{"formula": "La5Sn3", "sg": "P63/mcm", "xc": "PET-OMAD-S (machine-learned potential)", "remark": "doubtful: it relaxed to a cell whose proportions differ from the given one's by over 8%", "cell volume per atom [Å³/atom]": 32.2}
{"formula": "ordered YSc0.5Al0.5N2", "sg": "R-3m", "case": "+0.5% biaxial strain in the (10-10) plane", "xc": "GGA-PBE", "cell volume per atom [Å³/atom]": 12.4}
{"formula": "zinc blende InSb", "xc": "GGA-PBE", "cell volume per atom [Å³/atom]": 37.0, "measured": "volume = 34.12 Å³/atom (diffraction)"}
{"formula": "NiPd", "sg": "P63/mmc", "xc": "EAM (force field)", "cell volume per atom [Å³/atom]": 13.2}
{"formula": "β-quartz GeO2", "sg": "P6222", "xc": "RPBE", "cell volume per atom [Å³/atom]": 17.4, "measured": "GeO2 (P42/mnm): volume = 9.20 Å³/atom (diffraction)"}
{"formula": "Mg2CdZn3O6", "sg": "P3m1", "case": "+2.4% biaxial strain in the (11-20) plane", "xc": "GGA-PBEsol", "cell volume per atom [Å³/atom]": 10.4}
{"formula": "Ni6Ge2P", "sg": "P-62m", "case": "-1% biaxial strain in the (0001) plane", "xc": "SevenNet-l3i5 (machine-learned potential)", "cell volume per atom [Å³/atom]": 11.7}
{"formula": "EuLu2O4", "sg": "Pnma", "xc": "PBE+U", "cell volume per atom [Å³/atom]": 14.0}
{"formula": "γ-TiAl", "case": "+2.4% biaxial strain in the (100) plane", "xc": "GGA-PBE", "cell volume per atom [Å³/atom]": 16.8}
{"formula": "ordered Sn0.5Si0.5O2", "sg": "Cc", "case": "-1.2% uniaxial strain along [010]", "xc": "MACE-MPA-0+D3(BJ) (machine-learned potential)", "cell volume per atom [Å³/atom]": 16.0}
{"formula": "TaTi2VSi4", "sg": "Pmm2", "xc": "GGA-PBE", "cell volume per atom [Å³/atom]": 14.7}
{"formula": "Sr2ZrGeO6", "sg": "Fm-3m", "case": "at 5 GPa", "xc": "GGA-PBEsol", "cell volume per atom [Å³/atom]": 12.1}
{"formula": "Co3Ni2Cu3Al8", "sg": "Pmm2", "case": "at 20 GPa", "xc": "SevenNet-0 (machine-learned potential)", "cell volume per atom [Å³/atom]": 11.2}
{"formula": "LiNaO", "sg": "P4/nmm", "xc": "PBE+D3(BJ)", "cell volume per atom [Å³/atom]": 9.9}
{"formula": "CuBiO2", "sg": "Immm", "case": "-2.25% biaxial strain in the (010) plane", "xc": "r2SCAN meta-GGA", "cell volume per atom [Å³/atom]": 16.0}
{"formula": "face-centered cubic Ac", "xc": "GGA-PBEsol", "cell volume per atom [Å³/atom]": 42.3}